crystal  symmetry  system  experiment  theory  remark  result
Bi₅PSe₃Te₃  P3m1  -  -  rVV10  -  ΔH_f -0.23 eV per atom
S₃SeSn₂  P3m1  -  -  MACE-MPA-0+D3(BJ) (machine-learned potential)  -  C44 10.13 GPa; polycrystalline Poisson's ratio ν (Hill average) 0.255
Al₄Co₃Rh  Im3̄m  -  -  DFT-PBE  -  bulk elastic modulus 183 GPa
FeMnCdPb  P4mm  at 1.5 GPa  -  DFT (LDA)  -  N(E) within ~0.2 eV of E_F 0.863 states/eV per atom; ⟨v_F⟩ 2.632 10⁵ m/s; spin polarization ratio near the Fermi energy -65.73 %; max. atomic spin moment m_s 3.817 μ_B
Ag₂GeIn  Fm3̄m  -  -  DFT-PBE  -  V/N 20.2 Å³/atom
antifluorite K₂Se  -  biaxial ε_∥ = -1.5%, (001) plane  -  HSE06@PBE  -  calculated bandgap 3.04 eV
MoSeTe  P6̄m2  biaxial ε_∥ = -2%, (0001) plane  -  HSE06@PBE  -  calculated bandgap 0.92 eV
WNbSi2  R-3m  -  -  DFT-PBEsol  -  ΔH_f 0.13 eV per atom
zircon-type LaO₄V  -  biaxial ε_∥ = +2%, (100) plane  -  DFT-r2SCAN  -  E(ε) − E(0) 9.758 meV per atom; mean biaxial stress (tension positive) 5.155 GPa
Hf₃Se₁₀Zr₂  P3̄m1  -  -  PBE+D3(BJ)  -  V/N 24.3 Å³/atom
As4S3Se3  Cm  -0.75% biaxial strain in the (100) plane  unstrained As4S3Se3 (amorphous): density 3.92 g/cm³  PBE+D3(BJ)  -  a-axis lattice constant 13.12 Å; cell parameter along the b axis 3.635 Å; unit cell dimension c 9.041 Å; crystal density 4.899 g/cc; average nearest-neighbor distance ⟨d_NN⟩ 2.453 Å; distance from arsenic to the closest atom in its first coordination shell 2.304 Å
Ga₂InP₃  Cmc2₁  uniaxially strained by +2% along [100]  -  PET-OMAD-S (machine-learned potential)  -  E(ε) − E(0) 2.691 meV per atom; axial stress under uniaxial loading (tensile positive) 1.962 GPa
B-Nb₂O₅  -  uniaxially strained by +0.8% along [010]  Nb2O5 (C2/c): a = 12.73 Å (crystal structure determination, on the paper's own axes); unstrained Nb2O5 (B, C2/c): density 5.29 g/cm³ (X-ray)  DFT-PBEsol  -  a-axis lattice constant 12.76 Å; cell parameter along the b axis 4.925 Å; unit cell dimension c 5.537 Å; crystal density 5.234 g/cc; average nearest-neighbor distance ⟨d_NN⟩ 1.861 Å; distance from oxygen to the closest atom in its first coordination shell 1.803 Å
B2NP  P-6m2  at 1 GPa  -  PBE+D3(BJ)  -  V/N 12.6 Å³/atom
BiO₆ScY₂  R3  -  -  DFT-PBEsol  -  hole effective mass (harmonic mean over directions) 5.675 mₑ
Co₂InSn  P2₁  under 4 GPa pressure  -  DFT-PBE  -  calculated bandgap 0.00 eV
Hf₄O₁₂SnZn₃  Im3̄  uniaxially strained by +2.4% along [110]  -  PET-OMat-S (machine-learned potential)  -  E(ε) − E(0) 4.150 meV per atom; axial stress under uniaxial loading (tensile positive) 4.581 GPa
hexagonal La₂O₃  -  -  -  DFT-PBE  doubtful  hole effective mass (harmonic mean over directions) 1.899 mₑ
Al₃As₅In₃P  Cm  uniaxially strained by -4.5% along [001], zero transverse strain  -  DFT-PBEsol  -  average nearest-neighbor distance ⟨d_NN⟩ 2.447 Å; distance from indium to the closest atom in its first coordination shell 2.535 Å; maximum distance from In to its first-shell neighbors 2.604 Å
AsBiCu₄  P4mm  -  -  PBE+D3(BJ)  -  calculated bandgap 0.00 eV
Al4As3N  P-43m  on the lattice of Ga4As3N  -  DFT-PBEsol  -  average nearest-neighbor distance ⟨d_NN⟩ 2.180 Å; average first-shell bond length around the Al site 2.022 Å
InGa3N4  Pm-3m  -  -  WC  doubtful: it includes the strain energy of another functional's geometry  ΔH_f 0.01 eV per atom
AlNO4  P3221  -  -  DFT-PBE  -  V/N 10.3 Å³/atom
tetragonal O₃PbTi  -  biaxial ε_∥ = +2.4%, (100) plane  -  GW (G₀W₀@PBE)  -  calculated lowest direct band-gap energy E_dir 4.220 eV